MgCd<sub>2</sub>Sc<sub>6</sub>Al<sub>3</sub> in C2/m, No. 12, on the lattice of MgCd2Sc6In3 by r2SCAN+SOC → DOS near E<sub>F</sub> (about ±0.4 eV) 0.684 states/eV per atom
LiSeAsS in Cm, No. 8 by optPBE-vdW → volume per atom 21 Å³ per atom
magnesium gallium selenide (MgGa<sub>2</sub>Se<sub>4</sub>) in R3m, No. 160 by HSE → calculated smallest direct gap 0.584 eV [experimental value: MgGa2Se4 (defect chalcopyrite-like, tetragonal, I-4): band gap 2.96 eV (powder, 300 K, UV-Vis-NIR diffuse reflectance)]
Ba3Zn2Sn2Pb2 in Cm by BEEF-vdW → volume per atom 35 Å³ per atom
NbCu<sub>7</sub> in Fm-3m, No. 225, +1.6% biaxial strain in the (001) plane by GGA-PBEsol (remark: doubtful: the cells may be in different spin or electronic states, so their differences needn't come from the stated change) → density ρ 8.884 g/cc, strain perpendicular to the (001) plane -1.972 %
C<sub>6</sub>H<sub>4</sub>Br<sub>2</sub>O<sub>2</sub>Se in Pc, No. 7 by DFT-LDA (remark: doubtful) → effective mass of electrons 0.89 m₀
TiTa<sub>2</sub>C in Cmmm, No. 65 by MACE-MPA-0 (machine-learned potential) → enthalpy of formation -0.4 eV/atom
HfZrTaTe<sub>6</sub> in Cm, No. 8 by HSE06+D3(BJ) → DOS near E<sub>F</sub> (about ±0.2 eV) 0.347 states/eV per atom